Calculated properties

WSTe in P-3m1, neutral Li interstitial, under -2.25% of biaxial strain in the (0001) plane (on the ordered crystal's own axes), 24-atom cell; PBE+D3(BJ); computed widest gap near the Fermi level: 0.484 eV; computed gap between filled and empty levels: 0.000 eV
NaYS2 in R-3m, neutral Cu in an interstitial position, 28-atom host supercell; DFT (r2SCAN); computed widest gap near the Fermi level: 2.250 eV; computed gap between filled and empty levels: 0.000 eV; vs lab value: NaYS2 (R-3m): band gap 4.01 eV (doped, band edge in photoluminescence excitation)
ordered In0.4Ga0.6P0.2As0.8 in Cm; hybrid DFT (HSE06); computed widest gap near the Fermi level: 0.808 eV; computed gap between filled and empty levels: 0.808 eV
ordered CdSe0.4Te0.6 in Cm; rSCAN; computed widest gap near the Fermi level: 0.582 eV; computed gap between filled and empty levels: 0.582 eV; vs lab value: CdSe0.4Te0.6 (alloy): band gap 1.32 eV (minimum of gap versus composition)
GaAl2N3 in P3m1, Si substitutional on Ga, substituted fraction x = 1/4; RPBE; computed widest gap near the Fermi level: 3.281 eV; computed gap between filled and empty levels: 0.000 eV; vs lab value: GaAl2N3 (alloy, P63mc): band gap 4.87 eV (film, optical transmittance and reflectance)
ordered Mg0.25Zn0.75O in Cm, Mn substitutional on Zn (site 1 of 3), (11-20)-oriented, in-plane biaxial strain of -2.4%, 1 of 12 sites doped; hybrid DFT (HSE06) (remark: doubtful: the step to a band edge, which was taken from another method's bands, may not hold here); computed widest gap near the Fermi level: 1.622 eV; computed gap between filled and empty levels: 1.622 eV; vs lab value: Mg0.25Zn0.75O (alloy, P63mc): band gap 3.83 eV (film, optical absorption)
WMoSe4 in C2/m; r2SCANh; computed widest gap near the Fermi level: 1.543 eV; computed gap between filled and empty levels: 1.543 eV; vs lab value: Mo0.5W0.5Se2 (monolayer, P63/mmc): optical gap 1.63 eV (monolayer, 12 K, photoluminescence)
LaOI in P4/nmm, neutral Li in an interstitial position, 24-atom host supercell; DFT (PBEsol); computed widest gap near the Fermi level: 3.362 eV; computed gap between filled and empty levels: 0.000 eV; vs lab value: undoped LaOI (P4/nmm): band gap 4.82 eV (powder, diffuse reflectance)
MgCdZnTe3 in P3m1; r2SCAN+D4; computed widest gap near the Fermi level: 1.585 eV; computed gap between filled and empty levels: 1.585 eV
Al3P2As in C222, Se substitutional on P (site 2 of 3), with 25% selenium; DFT (PBEsol); computed widest gap near the Fermi level: 1.133 eV; computed gap between filled and empty levels: 0.000 eV
ordered YSc0.5In1.5N3 in C2; hybrid DFT (HSE06); computed widest gap near the Fermi level: 2.446 eV; computed gap between filled and empty levels: 2.446 eV
In2GaAlP4 in Cm, neutral P vacancy (site 7 of 8), 32-atom cell; r2SCAN+rVV10; computed widest gap near the Fermi level: 0.257 eV; computed gap between filled and empty levels: 0.000 eV; vs lab value: undoped Al0.25Ga0.25In0.5P (alloy, F-43m): band gap 2.25 eV (disordered alloy, at direct-indirect crossover composition)